compound & symmetry & system & theory & remark & result & measured \\
\hline
strontium titanium oxide SrTiO$_{3}$ & #99 & at 6 GPa & HSEsol & - & computed E$_{g}$^dir 3.627 eV & SrTiO3 (cubic perovskite, Pm-3m) at ambient pressure: smallest direct gap = 3.77 eV (single crystal, 300 K, spectroscopic ellipsometry) \\
ordered PtSi$_{0.25}$Ge$_{0.75}$ & #107 & - & GGA-PBE & - & D(E) averaged from about 0.2 eV below to about 0.2 eV above E$_{F}$ 0.169 states/eV per atom & - \\
Hf1 S1 Se1 & #10 & +3% biaxial strain in the (100) plane & PBE+D3(BJ) & doubtful & strain energy E$_{s}$ 18.38 meV atom⁻¹ & - \\
indium sulfide InS & #194 & started as NiAs type & GGA-PBEsol & - & computed bandgap energy 0.0 eV & InS (orthorhombic, Pnnm): band gap = 2.11 eV (single crystal, 10 K, optical absorption) \\
ordered WSe$_{1.25}$S$_{0.75}$ & #8 & - & HSE06+D3(BJ) & - & computed bandgap energy 1.3 eV & - \\
Ge1 S1 & #160 & -2% biaxial strain in the (0001) plane & DFT-LDA & - & volume per atom 18 Å³/atom & unstrained Ge1 S1 (Pnma): volume = 20.54 Å³/atom (diffraction) \\
titanium molybdenum vanadium silicide Ti$_{2}$MoVSi$_{4}$ & #25 & +3% biaxial strain in the (010) plane & GGA-PBE & - & computed bandgap energy 0.0 eV & - \\
ordered W$_{0.5}$Mo$_{0.5}$O$_{3}$ & #38 & +3% uniaxial strain along [010], other dimensions held & GGA-PBE & - & computed bandgap energy 1.6 eV & - \\
Cd3 Pb1 Se2 Te2 & #6 & - & GGA-PBE & doubtful & hole effective mass (harmonic mean over directions) 1.395 m_0 & - \\
lithium cadmium manganese oxide Li$_{2}$CdMn$_{3}$O$_{8}$ & #166 & - & MACE-MPA-0 (machine-learned potential) & - & volume per atom 12 Å³/atom & - \\
As1 Na1 Se1 Te1 & #156 & - & MACE-MPA-0 (machine-learned potential) & - & volume per atom 34 Å³/atom & - \\
strontium calcium tin oxide SrCaSn$_{2}$O$_{6}$ & #51 & Pmma order with 33% unlike pairs & r2SCAN+D3(BJ) & doubtful: it includes the strain energy of another functional's geometry & formation energy -2.6 eV/atom & - \\
chromium molybdenum carbide CrMoC$_{2}$ & #166 & -2% biaxial strain in the (0001) plane & rSCAN & - & volume per atom 9 Å³/atom & - \\
copper sulfide CuS & #131 & +1.6% uniaxial strain along [100] & optB88-vdW & - & volume per atom 19 Å³/atom & unstrained CuS (P63/mmc): volume = 17.01 Å³/atom (diffraction) \\
SnSi3C4 & P3m1 & +2.25% biaxial strain in the (0001) plane, other dimensions held & GGA-PBE & - & strain energy E$_{s}$ 16.91 meV atom⁻¹; mean in-plane stress (negative in compression) 9.718 GPa & - \\
Ga2AlN2Sb & P3m1 & - & MS2 & - & D(E) averaged from about 0.2 eV below to about 0.2 eV above E$_{F}$ 0.180 states/eV per atom & - \\
S2 Se1 & #5 & +2% biaxial strain in the (010) plane, other dimensions held & PBE+D3(BJ) & without LO-TO splitting & highest Γ-point phonon frequency 432 cm-1 & - \\
B3 AlP & - & -1% biaxial strain in the (001) plane & GGA-PBEsol & without LO-TO splitting & highest Γ-point phonon frequency 444 cm-1 & unstrained AlP (zincblende, F-43m): zone-centre TO phonon = 54.5 meV, or 440 cm⁻¹ \\
barium iron titanium oxide BaFe$_{2}$TiO$_{6}$ & #146 & -1% uniaxial strain along [0001] & SCAN & - & magnetization M 0.0 Bohr magnetons per atom & - \\
Ge2 Ni1 Ru2 Si1 & #156 & at 6 GPa & GGA-PBEsol & - & change in cell volume -2.578 % & - \\
In1 Na5 S2 Se2 & #4 & +0.5% uniaxial strain along [001] & GGA-PBEsol & - & electron effective mass m* 0.23 m_0 & - \\
intermetallic Pt$_{2}$Cu$_{3}$ & #139 & - & DFT-LDA & - & D(E) averaged from about 0.2 eV below to about 0.2 eV above E$_{F}$ 0.641 states/eV per atom & - \\
intermetallic AgIn$_{2}$Bi$_{2}$ & #107 & - & PBE+D3(BJ) & - & volume per atom 26 Å³/atom & - \\
lead manganese nickel oxide Pb$_{2}$MnNiO$_{5}$ & #46 & - & PBE+U & - & cell length a 16.10 Å; cell parameter along the b axis 5.652 Å; unit cell dimension c 5.660 Å & - \\
indium aluminum oxide InAlO$_{3}$ & #194 & - & DFT-LDA & - & electron effective mass m* 0.28 m_0 & - \\
filled skutterudite LaOs$_{4}$Sb$_{12}$ & - & at 4 GPa & GGA-PBE & doubtful & D(E) averaged from about 0.4 eV below to about 0.4 eV above E$_{F}$ 0.317 states/eV per atom & - \\
lithium tantalum niobium oxide Li$_{2}$TaNbO$_{6}$ & #148 & - & revPBE & - & hole effective mass (harmonic mean over directions) 1.812 m_0 & - \\
titanium tantalum carbide TiTaC$_{2}$ & #166 & -1% uniaxial strain along [0001] & GGA-PBEsol & - & mean transverse normal strain 0.240 % & - \\
vanadium hafnium tantalum carbide V$_{3}$Hf$_{2}$Ta$_{3}$C$_{8}$ & #6 & - & GGA-PBEsol & - & volume per atom 11 Å³/atom & - \\
ordered Ga$_{0.5}$Al$_{0.5}$N & #156 & -1.2% biaxial strain in the (0001) plane & GGA-PBE & - & cell length a 3.134 Å; unit cell dimension c 20.68 Å; density 4.710 g/cm³; ⟨d$_{NN}$⟩ 1.914 Å; minimum first-shell coordination distance d$_{min}$ of Ga 1.934 Å; longest Ga–neighbour distance in the first coordination sphere 1.981 Å & - \\
demicheleite-(Br) (BiSBr) & Pnma & -3% biaxial strain in the (100) plane & PBE+D3(BJ) & - & hole effective mass (harmonic mean over directions) 0.806 m_0; strain energy E$_{s}$ 10.31 meV atom⁻¹; mean in-plane stress (negative in compression) -2.174 GPa & - \\
In2HfTiSi2 & P-3m1 & - & GGA-PBE & - & volume per atom 19 Å³/atom & - \\